DFT results

We ran HSE06+D3 on trigonal Zr2TiS2Se4 (P3m1, trigonal) and found that its calculated minimum direct energy gap is 0.834 eV.

We ran rSCAN on orthorhombic K2PdS2 (Immm, orthorhombic) and found that its calculated minimum direct energy gap is 1.810 eV.

When PdSiSe3 (C2/m) (-2% uniaxial strain along [100]) is calculated with HSE06 hybrid DFT, the calculated minimum direct energy gap is 2.073 eV.

We ran DFT-LDA on C40 CrSi2 (P6_222, hexagonal) (-1% [0001] uniaxial strain) and found that its calculated minimum direct energy gap is 0.473 eV. In experiments on unstrained CrSi2 (P6222), the smallest direct gap is 0.67 eV (optical absorption).

We ran DFT-LDA on monoclinic C4H11NO2 (P2_1/c, monoclinic) and found that its calculated minimum direct energy gap is 5.047 eV.

We ran HSE06 hybrid DFT on trigonal KZnCoH6 (P312, trigonal) (under 5 GPa pressure) and found that its calculated minimum direct energy gap is 3.666 eV.

We ran evGW@r²SCAN on Cs2SO3 (P-3m1) and found that its calculated minimum direct energy gap is 7.552 eV.

When monoclinic In3Al2As2Sb3 (Cm, monoclinic) (biaxially strained by +2% in the (001) plane) is calculated with r2SCAN meta-GGA, the calculated minimum direct energy gap is 0.442 eV.

When trigonal Mg6STe5 (P3m1, trigonal) is calculated with M06-2X, the calculated minimum direct energy gap is 4.747 eV and the optical transition energy (median) is 8.098 eV.

When rhombohedral BaCdSn2O6 (R32, rhombohedral) is calculated with DFT (PBEsol), the calculated minimum direct energy gap is 0.904 eV.

When triclinic Sc2Si4O11 (P-1, triclinic) (under 6 GPa pressure) is calculated with evGW0@r²SCAN, the calculated minimum direct energy gap is 7.678 eV.

We ran HSE06 hybrid DFT on Be3Zn3S4Te2 (P3m1) (+1.5% biaxial strain in the (0001) plane, other dimensions held) and found that its calculated minimum direct energy gap is 2.301 eV, its elastic strain energy is 4.586 meV/atom and its mean in-plane stress (negative in compression) is 2.494 GPa.

When monoclinic Sn2PtS6 (C2/m, monoclinic) (biaxially strained by -1% in the (001) plane) is calculated with HSE06+D3, the calculated minimum direct energy gap is 2.480 eV, the elastic strain energy is 1.406 meV/atom and the mean in-plane stress (negative in compression) is -0.884 GPa.

We ran HSE06 hybrid DFT on pyrite-type SiO2 (Pa-3, cubic) and found that its calculated minimum direct energy gap is 6.647 eV. In experiments on SiO2 (P42/mnm), the optical gap is 8.75 eV (single crystal, 290 K, optical absorption threshold).

When orthorhombic ordered Al0.25In0.75N (Amm2, orthorhombic) is calculated with TASK, the calculated minimum direct energy gap is 1.330 eV.

We ran HSE06+D3 on monoclinic CH4N2S (P2_1/c, monoclinic) and found that its calculated minimum direct energy gap is 5.644 eV and its orientationally averaged effective hole mass (harmonic average) is 2.867 m_0.

We ran HSE06@PBE on trigonal ordered In0.5Al0.5As (P3m1, trigonal) and found that its calculated minimum direct energy gap is 1.164 eV.

When triclinic S (P-1, triclinic) (under 0.5 GPa pressure) is calculated with HSE06+D3(BJ), the calculated minimum direct energy gap is 3.285 eV.

We ran DD-r²SCANH on tetragonal CS2 (P4_2/mnm, tetragonal) (under 4.5 GPa pressure) and found that its calculated minimum direct energy gap is 3.943 eV.

When BaYAlO4 (Imma) (on the lattice of BaScAlO4) is calculated with HSE06 hybrid DFT, the calculated minimum direct energy gap is 4.347 eV.

We ran HSE06 hybrid DFT on orthorhombic CsAgZnSe2 (Cmme, orthorhombic) (cell parameters taken from CsAuZnSe2) and found that its calculated minimum direct energy gap is 2.992 eV and its orientationally averaged effective hole mass (harmonic average) is 0.755 m_0.

We ran rev-vdW-DF2 on orthorhombic SnSi2O6 (C222, orthorhombic) (biaxially strained by -2.4% in the (001) plane) and found that its calculated minimum direct energy gap is 3.316 eV.

When triclinic GaSe2 (P1, triclinic) is calculated with GLLB-SC, the calculated minimum direct energy gap is 1.463 eV.

We ran rVV10 on monoclinic C20H14S2 (P2_1/c, monoclinic) (under 1 GPa pressure) and found that its calculated minimum direct energy gap is 0.996 eV.

When ZnGaF5 (Immm) (-1.5% uniaxial strain along [100]) is calculated with HSE06 hybrid DFT, the calculated minimum direct energy gap is 6.735 eV and the uniaxial stress (tension positive) is -3.218 GPa.

When trigonal SiSeO (P3_1, trigonal) is calculated with DD-r²SCANH, the calculated minimum direct energy gap is 5.171 eV.

When monoclinic C3H5AuClN (P2_1/m, monoclinic) (under 4 GPa pressure) is calculated with revPBE0, the calculated minimum direct energy gap is 5.100 eV.

When tetragonal AuCd2InSe4 (I-42m, tetragonal) is calculated with HSE06 hybrid DFT, the calculated minimum direct energy gap is 0.623 eV.

When trigonal Hg2CdSeTe2 (P3m1, trigonal) is calculated with HSE06 hybrid DFT, the calculated minimum direct energy gap is 0.199 eV.

We ran HSE06+D3(BJ) on triclinic C3H6N8 (P-1, triclinic) (under 1.5 GPa pressure) and found that its calculated minimum direct energy gap is 5.264 eV.

When trigonal Hf2TiS4Se2 (P-3m1, trigonal) is calculated with HSE06+D3(BJ) (remark: doubtful), the calculated minimum direct energy gap is 0.822 eV.

When triclinic C16H10ZnN4O2 (P-1, triclinic) (-2.4% [100] uniaxial strain) is calculated with HSE06+D3, the calculated minimum direct energy gap is 3.470 eV, the elastic strain energy is 0.308 meV/atom and the uniaxial stress (tension positive) is -0.161 GPa.